lithium strontium orthosilicate (space group #121) | HSE06 | calculated min. direct gap 7.41 eV | ρ 3.62 g/cc | energy above the lowest-energy combination of other phases 12 meV atom⁻¹
strontium metatantalate (space group #60) | HSE06 | calculated min. direct gap 6.02 eV | calculated Eg^SOC 5.96 eV [observed: SrTa2O6 (orthorhombic, Pnma): band gap 4.4 eV; SrTa2O6 (phase not stated): band gap 4.4 eV (powder)]
CuZn2AlSe4 (space group I-42m) | HSE06 | calculated min. direct gap 2.19 eV | calculated Eg^SOC 2.13 eV | ρ 4.95 g/cc | energy above the lowest-energy combination of other phases 1 meV atom⁻¹
Ca5Cd2O7 (space group R-3m) | HSE06 | calculated min. direct gap 4.08 eV | calculated Eg^SOC 4.07 eV
AlSi6C6NH (space group #164) | HSE06 | calculated min. direct gap 2.34 eV
Al5P3Te3 (space group #9) | HSE06 | calculated min. direct gap 1.32 eV | calculated Eg^SOC 1.19 eV
BaSi (space group P212121) | HSE06 | calculated min. direct gap 0.43 eV | calculated Eg^SOC 0.35 eV
SSeZn2 (space group #33) | HSE06 | calculated min. direct gap 2.92 eV | calculated Eg^SOC 2.83 eV
Si7Sn (space group #215) | HSE06 | calculated min. direct gap 0.72 eV | calculated Eg^SOC 0.66 eV
cobalt sulfoantimonide (space group #61) | HSE06 | calculated min. direct gap 1.34 eV | calculated Eg^SOC 1.32 eV [observed: band gap 0.62 eV (single crystal, 10 K, absorption edge in optical conductivity), optical gap 0.62 eV (roughly, below 200 K, by extrapolating the optical absorption edge, on a single crystal)]
Th2SnO5 (space group P-3m1) | HSE06 | calculated min. direct gap 3.13 eV
B9In4N13 (space group #8) | HSE06 | calculated min. direct gap 1.07 eV | calculated Eg^SOC 0.90 eV
strontium aluminum niobate (space group #225) | HSE06 | calculated min. direct gap 4.61 eV | calculated Eg^SOC 4.58 eV | ρ 5.54 g/cc | energy above the lowest-energy combination of other phases -30 meV atom⁻¹
Ag2Rb2STe (space group #51) | HSE06+D3 | calculated min. direct gap 1.70 eV | calculated Eg^SOC 1.56 eV | ρ 5.56 g/cc | energy above the lowest-energy combination of other phases 25 meV atom⁻¹
CaHfTe6Y2 (space group #12) | r2SCAN | calculated min. direct gap 1.80 eV
Sr4Sb6O19 (space group I23) | HSE06 | calculated min. direct gap 3.43 eV